Simulation summary

With GGA-PBEsol, we obtain for ordered Ta1.5Nb0.5O5 (Pm) (biaxial ε∥ = +4.5%, (100) plane) an energy relative to the unstrained cell of 73.96 meV/atom and a mean in-plane stress, positive in tension of 17.90 GPa.

Calculations on a two-dimensional crystal of SnS2 (stannic sulfide) (+0.75% equibiaxial in-plane strain) with DFT-LDA yield a calculated band gap of 1.49 eV.

With r2SCAN+rVV10, we obtain for Hg2AsBr (R3m) (remark: doubtful: it includes the strain energy of another functional's geometry) a formation energy of -0.19 eV/atom.

Calculations on GaB5N3P3 (Amm2) (at 1.5 GPa) with PBE+D3(BJ) yield a longest distance from P to its first shell of neighbours of 1.984 Å and a change in volume of -4.601 %.

With mBJ, we obtain for TlSbHf2O6 (Amm2) a hole mass (harmonic mean over directions) of 0.809 m_e.

Calculations on Bi2SbTe3 (P-3m1) with r2SCAN meta-GGA yield a density of 7.851 g/cm³, a mean distance to the nearest neighbour of 3.198 Å, a lattice constant a of 4.757 Å, a lattice constant c of 9.958 Å and a mean distance from the Te site to its 6 nearest neighbours of 3.209 Å.

With GGA-PBE, we obtain for RhAl3 intermetallic (Pm-3m) a bulk modulus of 138 GPa.

With r2SCAN meta-GGA, we obtain for rock-salt titanium(III) nitride (+1.6% axial strain along [001] at fixed cross-section) a density of states within about 0.2 eV of the Fermi level of 0.407 states/eV per atom and a mean Fermi velocity of 7.296 10⁵ m/s.

Calculations on monoclinic zirconium oxide (biaxial ε∥ = -1.5%, (001) plane) with GGA-PBEsol yield a volume of 11.5 Å³/atom. In experiments on unstrained ZrO2 (P21/c), the volume is 11.73 Å³/atom (298 K, diffraction).

Calculations on PbZnSeTe (P3m1) with WC yield a volume of 31.3 Å³/atom.

Calculations on LiTaO3 (Cmcm) (-3% biaxial strain in the (100) plane) with HSE06 hybrid DFT yield a calculated band gap of 5.37 eV. In the lab, unstrained LiTaO3 (R3c) shows a band gap of 4.71 eV (UV absorption edge).

With GGA-PBE, we obtain for GeSiCSn (P3m1) (+2.4% biaxial strain in (0001), no Poisson relaxation) a calculated band gap of 0.00 eV.

Calculations on 3R-molybdenum(IV) selenide (biaxial ε∥ = +1%, (0001) plane) with GLLB-SC yield a calculated smallest direct gap of 1.740 eV. In the lab, unstrained MoSe2 (P63/mmc) shows a smallest direct gap of 1.47 eV (single crystal, optical absorption).

Calculations on PtCo3GeSi3 (R3) with GGA-PBE yield a density of 8.998 g/cm³, a mean distance to the nearest neighbour of 2.382 Å, a lattice constant a of 6.463 Å, a lattice constant c of 8.094 Å and a mean distance from the Pt site to its 13 nearest neighbours of 2.661 Å.

Calculations on BaSrMo2O6 (P4/mmm) (-1% biaxial strain in the (110) plane) with GGA-PBEsol (remark: doubtful) yield a density of states within about 0.2 eV of the Fermi level of 0.350 states/eV per atom and an energy relative to the unstrained cell of 3.046 meV/atom.

With GGA-PBEsol, we obtain for Pb3Ti2SnO9 (Pm) a formation energy of -2.10 eV/atom.

With GGA-PBE, we obtain for the hafnium niobium oxide HfNb3O8 (Pmmm) (+1.6% biaxial strain in (001), no Poisson relaxation) a density of states within about 0.4 eV of the Fermi level of 0.521 states/eV per atom, an energy relative to the unstrained cell of 11.30 meV/atom and a mean in-plane stress, positive in tension of 8.293 GPa.

With GGA-PBEsol, we obtain for Li3Al2Bi2 intermetallic (C2/m) (biaxial ε∥ = -1.6%, (100) plane) a lattice constant a of 16.86 Å, a lattice constant b of 4.452 Å, a lattice constant c of 4.296 Å, a density of 5.202 g/cm³, a mean distance to the nearest neighbour of 2.799 Å and a shortest distance from Bi to its first shell of neighbours of 2.766 Å.

Calculations on CoCuAl2 (P4/mmm) (+3% uniaxial strain along [001]) with LAK yield a density of states within about 0.2 eV of the Fermi level of 0.292 states/eV per atom, a mean Fermi velocity of 6.756 10⁵ m/s, a spin polarisation near the Fermi level of -8.30 % and a largest spin moment on one atom of 0.827 μB.

With r2SCAN meta-GGA, we obtain for ordered Mg0.25Zn0.75S0.25Se0.75 (Pm) (biaxial ε∥ = +2%, (001) plane) a calculated band gap of 2.10 eV.

Calculations on ordered AlP0.25As0.75 (Pmm2) with GFN1-xTB (tight binding) yield a lowest optical phonon at the zone centre (negative if imaginary) of 58.62 cm⁻¹.

With GGA-PBE, we obtain for ordered Sr0.5Ca0.5F2 (R-3m) (+3% biaxial strain in (0001), no Poisson relaxation) an energy relative to the unstrained cell of 11.31 meV/atom and a mean in-plane stress, positive in tension of 4.059 GPa.

Calculations on BaCaMn2Bi4 (P4mm) (-1% biaxial strain in the (100) plane) with GGA-PBE (remark: not the ground state) yield a calculated band gap of 0.00 eV.

Calculations on Sn3Sb2Te6 (C2/m) with PET-OMAD-S (machine-learned potential) yield a formation energy of -0.16 eV/atom.

With MACE-MPA-0+D3(BJ) (machine-learned potential), we obtain for GaAl2B2As5 (Imm2) (-3% axial strain in the [100] direction) a lowest optical phonon at the zone centre (negative if imaginary) of 61.74 cm⁻¹.

Calculations on ordered NbAs0.25P0.75 (C2) with r2SCAN meta-GGA yield a formation energy of -1.02 eV/atom.

Calculations on SnWO5 (Pm) (-0.75% biaxial strain in the (001) plane) with GGA-PBEsol yield an energy relative to the unstrained cell of 1.667 meV/atom and a mean in-plane stress, positive in tension of -2.208 GPa.

Calculations on the hafnium tantalum niobium nitride HfTa2Nb4N7 (C2/m) with GGA-PBEsol yield a density of states within about 0.4 eV of the Fermi level of 0.375 states/eV per atom.

With r2SCAN meta-GGA, we obtain for ordered In0.5Ga0.5N (R3m) a lowest optical phonon at the zone centre (negative if imaginary) of 106.4 cm⁻¹.

Calculations on the potassium palladium silver fluoride K2PdAgF6 (Fm-3m) with GGA-PBEsol yield a volume of 15.8 Å³/atom.

Calculations on CrPbSTe (R3m) with GGA-PBEsol (remark: not the ground state) yield a net magnetic moment of 0.70 μB/atom.

Calculations on the hafnium germanide Hf5Ge3 (P63/mcm) (biaxial ε∥ = -0.5%, (10-10) plane) with r2SCAN meta-GGA yield a lattice constant c of 5.494 Å, a density of 12.30 g/cm³, a mean distance to the nearest neighbour of 2.720 Å, a shortest distance from Hf to its first shell of neighbours of 2.707 Å, a longest distance from Hf to its first shell of neighbours of 3.495 Å and a strain normal to the (10-10) plane of 0.323 %. In the lab, unstrained Hf5Ge3 (P63/mcm) shows c = 5.542 Å (polycrystal, powder X-ray diffraction).